{"formula": "Ta7CrAu4", "sg": "I4mm", "xc": "PET-OMat-S (machine-learned potential)", "elastic constant C44 [GPa]": 54.79, "Poisson's ratio (Hill average)": 0.373, "longitudinal speed of sound in a polycrystal [km/s]": 3.952, "transverse speed of sound in a polycrystal [km/s]": 1.781, "elastic Debye temperature [K]": 230.6}
{"formula": "CsKNaP", "sg": "P-3m1", "xc": "SevenNet-l3i5 (machine-learned potential)", "elastic constant C44 [GPa]": 9.91, "Poisson's ratio (Hill average)": 0.257, "longitudinal speed of sound in a polycrystal [km/s]": 3.360, "transverse speed of sound in a polycrystal [km/s]": 1.923, "elastic Debye temperature [K]": 194.5}
{"formula": "wurtzite InN", "xc": "PET-OMat-S+D3(BJ) (machine-learned potential)", "elastic constant C44 [GPa]": 54.56, "Poisson's ratio (Hill average)": 0.304, "Vickers hardness (empirical estimate) [GPa]": 8.753, "longitudinal speed of sound in a polycrystal [km/s]": 5.511, "transverse speed of sound in a polycrystal [km/s]": 2.922, "elastic Debye temperature [K]": 387.8, "experiment": "Vickers hardness = 11.2 GPa, Debye temperature = 660 K (298 K); InN (P63mc): C44 = 55 GPa (film, grazing-incidence inelastic x-ray scattering)"}
{"formula": "L21 TiFe2Sn", "xc": "DFT (PBEsol)", "elastic constant C44 [GPa]": 120.0, "Poisson's ratio (Hill average)": 0.262, "longitudinal speed of sound in a polycrystal [km/s]": 6.475, "transverse speed of sound in a polycrystal [km/s]": 3.676, "elastic Debye temperature [K]": 513.8}